First-principles data

As1 Bi1 Se3 (R3m) was studied in vdW-DF3-opt1, where its electron effective mass m* equals 0.19 m₀. Within DD-r2SCANH, ScAlN2 (R-3m) (at 4 GPa) is found to have a theoretical electronic band gap of 1.96 eV. Cd4 Mg1 Se1 Te4 (Imm2) was studied in GGA-PBEsol, where its lowest Γ-point phonon frequency excluding acoustic modes (imaginary reported as negative) equals 29.41 cm⁻¹. Within HSE, Na3BiS4 (I-42m) is found to have a mean atomic volume of 29.9 Å3/atom. Within HSE, Cu3 Ni1 P4 Ru4 (P-43m) is found to have a mean atomic volume of 13.1 Å3/atom. Within GGA-PBEsol, F6 Ga1 V1 (R-3) (biaxially strained by +0.75% in the (0001) plane) (remark: without LO-TO splitting) is found to have a highest phonon wavenumber at q = 0 (without LO–TO splitting) of 629 cm⁻¹. When unstrained Ce1 Fe1 Ge3 (BaNiSn3 type, I4mm) is measured, a = 4.332 Å. Within r²SCAN, Ce1 Fe1 Ge3 (I4mm) (uniaxial [001] strain of -2%) is found to have a lattice constant a of 4.285 Å, a c-axis lattice parameter of 9.691 Å, a D_calc of 7.724 g cm⁻³, a mean distance to the closest neighbouring atom of 2.432 Å, a shortest Ge–neighbor distance in the first coordination shell of 2.227 Å and a distance from germanium to the furthest atom in its first coordination sphere of 2.313 Å. Within DD-RSH-CAM, K1 Na2 O3 P1 S1 (Cm) (biaxially strained by -1% in the (001) plane) is found to have a theoretical minimum vertical band gap of 7.775 eV. Cd3 O4 Zn1 (P-43m) (biaxially strained by -1% in the (110) plane) was studied in HSE, where its lowest Γ-point phonon frequency excluding acoustic modes (imaginary reported as negative) equals 81.56 cm⁻¹. Experimentally, MgZn3Te4 (alloy, F-43m) has a band gap of 2.4 eV (UV-vis-NIR transmittance). MgZn3Te4 (P-43m) was studied in HISS, where its theoretical electronic band gap equals 2.69 eV. Cu2HgTiS4 (I-42m) was studied in PET-OMat-S (machine-learned potential), where its lowest Γ-point phonon frequency excluding acoustic modes (imaginary reported as negative) equals 47.11 cm⁻¹. Al1 Li1 Pt1 Ti1 (F-43m) (in the unit cell of LiTiPtIn) was studied in LMBJ, where its theoretical minimum vertical band gap equals 1.366 eV. Al2 O6 Pb1 Zr1 (P-3m1) was studied in r²SCAN, where its formation energy equals -2.79 eV/atom. Within GGA-PBEsol, C1 Ge1 Pb10 (P3m1) is found to have a DOS near EF (about ±0.4 eV) of 0.380 states/eV per atom, a shear modulus (VRH average) of 6.96 GPa, a VRH Young's modulus of 19.54 GPa, a C11 of 39.19 GPa, a C12 of 29.40 GPa and a C13 of 28.05 GPa. Within RPA@r2SCAN, Mg1 S2 Zn1 (P-4m2) is found to have an energy relative to the R3m phase of 0.36 meV per atom. Within N12, Al1 Cu1 Ir1 Pt1 (F-43m) is found to have a bulk modulus K of 223 GPa.